First-principles data

| Compound | Symmetry | Case | Functional | Result | expt. |
|---|---|---|---|---|---|
| Co8Sn | I4/mmm | spins ferromagnetic | DFT (r2SCAN) | volume 11.8 Å³ per atom | - |
| Co$_{7}$V$_{3}$ | C2/m | - | SCAN+rVV10 | density of states within about 0.2 eV of the Fermi level 0.827 states/eV per atom | - |
| IrFeNi$_{6}$ | P-3m1 | - | DFT (r2SCAN) | density 11.05 g/cm³; mean distance to the nearest neighbour 2.487 Å; lattice constant a 5.041 Å; lattice constant c 8.197 Å; mean distance from the Ni site to its 12 nearest neighbours 2.516 Å | - |
| BaAg2TlSe4 | I-42m | - | hybrid DFT (HSE06) | calculated band gap 0.00 eV | - |
| MoFeCa$_{2}$O$_{6}$ | Fm-3m | - | r²SCAN+SOC | net magnetic moment 0.40 μB per atom | MoFeCa2O6 (B-site ordered monoclinic double perovskite, P21/c): saturation moment per atom = 0.36 μB (ceramic, 5 K, SQUID magnetometry) |
| 1:2 ordered perovskite Ta$_{2}$MgBa$_{3}$O$_{9}$ | - | under 9 GPa pressure | PET-OMAD-S (machine-learned potential) | volume 12.8 Å³ per atom | Ta2MgBa3O9 (P-3m1) at ambient pressure: volume = 13.65 Å³/atom (diffraction) |
| Bi3Se4 | R-3m | +2% uniaxial strain along [0001] | rev-vdW-DF2 | volume 29.4 Å³ per atom | unstrained Bi3Se4 (R-3m): volume = 29.67 Å³/atom (diffraction) |
| Bi$_{2}$CaO$_{6}$ | P-31m | (10-10) biaxial strain, ε = +1% | hybrid DFT (HSE06) | mean electron effective mass 0.38 electron masses | - |